Calculated properties

Compound  Space group  System  Functional  Remark  Result  measured
Cs2HgSn3S8  P212121  -  BEEF-vdW  -  formation energy -0.6 eV/atom  -
scheelite-type PbWO4  I41/a  -  PET-MAD (a learned potential that was trained on r2SCAN), at its own relaxed structure and not DFT's  -  formation energy -2.1 eV/atom  formation enthalpy -1121 kJ/mol, or -1.937 eV/atom (298 K, Kubaschewski's thermochemical tables)
K2O2 (potassium peroxide)  Cmce, no. 64  -  r²SCAN  -  formation energy -1.2 eV/atom  formation enthalpy -496 kJ/mol (298 K)
δ-cesium lead iodide  Pnma, no. 62  based on the r²SCAN-rVV10 crystal structure  CAM-B3LYP  -  computed least direct gap 5.78 eV  -
YLF (YLF)  -  -  r2SCANh  the highest polar mode's  TO phonon at Γ 451 cm⁻¹  -
Tl3VS4 (thallium vanadium sulfide)  I-43m, no. 217  -  PBE+D3  -  formation energy -0.6 eV/atom  -
Heusler Ru2TiSi  -  -  r²SCAN  -  computed least direct gap 0.70 eV  -
orthorhombic cesium lead bromide  Pnma, no. 62  -  GGA-PBE  -  elastic constant C33 20.7 GPa; elastic constant C44 5.1 GPa; elastic constant C66 6.1 GPa  -
K2PdSe10  Pbam  -  r2SCAN+D4  -  volume 29 Å³/atom  -
hexagonal cadmium sulfide  -  -  r2SCAN0  -  isotropic shear modulus 18.0 GPa; isotropic Young's modulus 49.4 GPa; isotropic Poisson's ratio 0.371; elastic constant C11 89.6 GPa; elastic constant C12 54.8 GPa; elastic constant C13 47.6 GPa  shear modulus 15 GPa (hexagonal, polycrystal, 293 K), Young's modulus 45 GPa, Poisson's ratio 0.38 (hexagonal, polycrystal, 293 K), C11 88.4 GPa (greenockite, single crystal), C12 53.2 GPa, C13 46.3 GPa (wurtzite)
Fe2P-type Pt2Ge  -  -  RPBE  -  volume 16 Å³/atom  -
α-dibismuth trimolybdenum dodecaoxide  -  -  revPBE+D3  D3 may have made this false; it relaxed far from the starting structure  volume 14 Å³/atom  volume 13.99 Å³/atom (diffraction)